First-principles data

crystal; space group; system; method; remark; result; measured
CrTiN2; P-3m1; under biaxial strain of -1% in the (0001) plane; DFT (PBEsol); -; V/N 8.8 Å^3/atom; -
ScTaCl8; P2; +2% biaxial strain in the (001) plane, other dimensions held; r²SCAN+rVV10; -; calculated band-gap energy 2.36 eV; -
K4PtNi; R-3m; +2% uniaxial strain along [1-100]; DFT (PBEsol); -; magnetic moment 0.00 μ_B/atom; -
ordered Ge0.5Si0.5O2; P63mc; -; AM05; doubtful; hole effective mass m_h* harmonically averaged over directions 1.714 m0; -
NbTaLi2O6; R3; under biaxial strain of +3% in the (0001) plane, other dimensions fixed; DFT (PBE); -; "⟨d_NN⟩ 1.989 angstrom; shortest center-to-vertex distance in the Nb coordination polyhedron 1.914 angstrom; maximum distance from Nb to its first-shell neighbors 2.163 angstrom"; -
SrFeGe; Cmcm; -; DFT (PBE); -; ΔH_f -0.12 eV per atom; -
Al2Ga3InN6; P-4m2; under biaxial strain of -1.5% in the (110) plane; PET-OMat-S (machine-learned potential); -; V/N 11.8 Å^3/atom; -
Sn4Pd; Ccce; -1.5% [001] uniaxial strain; SevenNet-l3i5 (machine-learned potential); -; V/N 24.7 Å^3/atom; unstrained Sn4Pd (Ccce): volume 23.55 Å³/atom (diffraction)
Ga2PCl; R-3m; -; DFT (PBEsol); -; ΔH_f -0.32 eV per atom; -
manganese telluride (MnTe); Fm-3m; under biaxial strain of +0.5% in the (111) plane; DFT (PBEsol); not the ground state; "length of lattice vector a 5.600 angstrom; volumetric mass density 6.905 g/cm^3; ⟨d_NN⟩ 2.800 angstrom; shortest center-to-vertex distance in the Te coordination polyhedron 2.800 angstrom; maximum distance from Te to its first-shell neighbors 2.800 angstrom; out-of-plane strain ε_⊥ for the (111) orientation -0.485 %"; unstrained MnTe (hexagonal, P63/mmc): density 6 g/cm³ (298 K)
BaLaAg10; Pmmm; -; DFT (PBEsol); -; V/N 21.7 Å^3/atom; -
ilmenite-type ZnGeO3; R-3; -; TASK; -; calculated band-gap energy 4.06 eV; -
Ti2Zr3HfN6; P-3m1; -; DFT (PBEsol); -; "length of lattice vector a 3.139 angstrom; unit cell dimension c 15.35 angstrom; volumetric mass density 8.016 g/cm^3; ⟨d_NN⟩ 2.195 angstrom; shortest center-to-vertex distance in the N coordination polyhedron 2.149 angstrom; maximum distance from N to its first-shell neighbors 2.280 angstrom"; -
ZrSi3Ge4; Cm; -; r2SCAN meta-GGA; -; average nearest-neighbor distance at the 4-coordinate Zr site 2.835 angstrom; -
Ti3Sr2BaO9; P-3m1; under biaxial strain of +2.25% in the (0001) plane, other dimensions fixed; rigid-ion Morse (force field); -; "elastic strain energy 15.28 meV atom⁻¹; mean biaxial stress (tension positive) 8.361 GPa"; -
YGe2SbTe5; P3m1; -; HSEsol; -; calculated band-gap energy 0.76 eV; -
niobium arsenide (NbAs); I41md; under biaxial strain of +1% in the (110) plane; SCAN; -; "elastic strain energy 4.846 meV atom⁻¹; mean biaxial stress (tension positive) 3.719 GPa"; -
Pt5InSi; P4/mmm; -; r2SCAN meta-GGA; -; average DOS within approximately ±0.2 eV of the Fermi level 0.389 states/eV per atom; -
SnAl2ZnO6; P-3m1; -; r²SCAN+rVV10; -; calculated band-gap energy 0.00 eV; -
NaSi; C2/c; +0.8% biaxial strain in the (001) plane; DFT (PBEsol); -; effective mass of electrons 0.30 m0; -
GaVScAs; Pmn21; at 4 GPa; DFT (PBE); -; calculated band-gap energy 0.00 eV; -
CuAgIr; P3m1; in the CoAgCu lattice; DFT (PBEsol); doubtful; average Fermi velocity 4.139 10⁵ m/s; -
stannous chloride (SnCl2); P-3m1; -; DFT-LDA; -; bulk elastic modulus 23 GPa; SnCl2 (Pnma): bulk modulus 31 GPa (powder, high-pressure XRD equation of state)
yttrium niobate (YNbO4); P21/c; -; HSE06@PBE; -; calculated E_g^dir 4.123 eV; YNbO4 (C2/c): band gap 4.4 eV (transmittance)